Calculated properties

tetragonal Ti6RuCu (space group I4/mmm) by PET-MAD-S 1.6 (machine-learned potential) -> VRH shear modulus G 51.61 GPa, E_Hill 134.6 GPa, second-order elastic constant C11 169.3 GPa, second-order elastic constant C12 88.80 GPa, second-order elastic constant C13 95.34 GPa, second-order elastic constant C33 134.8 GPa
hexagonal LiBa2CuAs2 (space group P-6m2) by GW (G0W0 from HSE06) -> calculated bandgap energy 1.04 eV
La2Al2Pb3Ge (space group P3m1), +1.6% uniaxial strain along [11-20] by hybrid DFT (HSE06) -> average volume per atom 28.5 A^3/atom
orthorhombic RhAuCu4 (space group Pmmm), (001) biaxial strain, ε = +3% by DFT (LDA) -> average DOS within approximately ±0.2 eV of the Fermi level 0.728 states/eV per atom
monoclinic C7H6N2 (space group P2_1), under 2 GPa pressure by rVV10 -> average volume per atom 8.4 A^3/atom [experiment: C7H6N2 (P21) at ambient pressure: volume 9.55 Å³/atom (110 K, diffraction)]
orthorhombic La2Rh2PdGa3 (space group Amm2) by DFT (r2SCAN) -> average DOS within approximately ±0.2 eV of the Fermi level 0.643 states/eV per atom
hexagonal NbAuGa (space group P-6m2), fixed ZrAuGa cell by DFT (r2SCAN) -> average DOS within approximately ±0.4 eV of the Fermi level 0.762 states/eV per atom
Ir2Ni12CuAg (space group Cmmm) by BEEF-vdW -> average DOS within approximately ±0.4 eV of the Fermi level 1.430 states/eV per atom, spin polarization P close to the Fermi level -45.19 %, maximum spin magnetic moment on a single atom 0.655 μ_B
trigonal MgAl2SnO6 (space group P-3m1) by HSE06+D3 -> ρ 4.333 g cm⁻³, average nearest-neighbor distance ⟨dNN⟩ 1.870 Å, a-axis lattice constant 3.070 Å, lattice parameter c 13.75 Å, average of the 4 shortest interatomic distances from the Al site 1.813 Å
In8P3Sb5 (space group C222) by DFT (r2SCAN) -> formation energy 0.06 eV per atom
vacancy-ordered double perovskite Cs2PtCl6 (space group Fm-3m) by GLLB-SC -> hole effective mass mh* harmonically averaged over directions 4.509 mₑ
tetragonal CrPt4AuP (space group P4/mmm) by DFT (r2SCAN) -> bulk modulus 209 GPa